| Compound | Symmetry | Case | expt. | Functional | Remark | Result |
|---|---|---|---|---|---|---|
| Al4TeSe2S | - | sheet, uniaxial strain εyy = +4%, y in-plane and ⊥ shortest lattice vector | - | DFT (PBEsol) | doubtful | ionisation energy 5.3 eV |
| cubic GePb7 | P-43m | - | - | r2SCAN meta-GGA | - | calculated VBM–CBM gap 0.0 eV |
| tetragonal GaAlSb2 | P-4m2 | - | - | DFT (PBE) | - | atomic volume 30 Å^3/atom |
| trigonal Mo2Nb4C3N3 | P3m1 | - | - | MACE-MPA-0 (machine-learned potential) | without LO-TO splitting | maximum zone-center phonon frequency (no LO-TO splitting) 544 1/cm |
| Hf4ZrN5 | R-3m | - | - | PET-MAD-S 1.6 (machine-learned potential) | - | arithmetic mean of the Voigt and Reuss shear moduli 130.7 GPa; Hill Young's modulus EH 328.2 GPa; C11 387.8 GPa; C12 120.1 GPa; C13 163.1 GPa; C33 344.9 GPa |
| hexagonal Mg2SbSe2 | P6_3/mmc | - | - | r2SCAN+D4 | - | ΔHf -0.5 eV atom⁻¹ |
| ZrVTe8 | P422 | -1% uniaxial strain along [110] | - | DFT (PBEsol) | - | atomic volume 28 Å^3/atom |
| monoclinic Ta2Nb2S5Te3 | Cm | - | - | r2SCAN+D3(BJ)-ATM | doubtful | density of states within about 0.4 eV of the Fermi energy 0.679 states/eV per atom |
| tetragonal LiVF4 | I4_1md | - | - | DFT (PBEsol) | - | net magnetic moment μ 0.3 μ_B/atom |
| tetragonal YTaO4 | P-4m2 | under an applied pressure of 6 GPa | YTaO4 (P2/c) at ambient pressure: volume = 12.21 Å³/atom (diffraction) | PW91 | - | atomic volume 11 Å^3/atom |
| L10 NiCu | P4/mmm | - | - | DFT (PBEsol) | - | bulk resistivity × MFP, c direction 8.898 10⁻¹⁶ Ω m² |
| CrSBr | - | sheet, uniaxial strain of +2.4% in the sheet plane, transverse to the shortest primitive vector, no Poisson relaxation | - | DFT (PBE) | - | maximum local spin moment 2.935 μ_B; energy difference ΔE with respect to the unstrained lattice 4.636 meV/atom; 2D uniaxial stress σ (positive in tension) 2.217 N/m |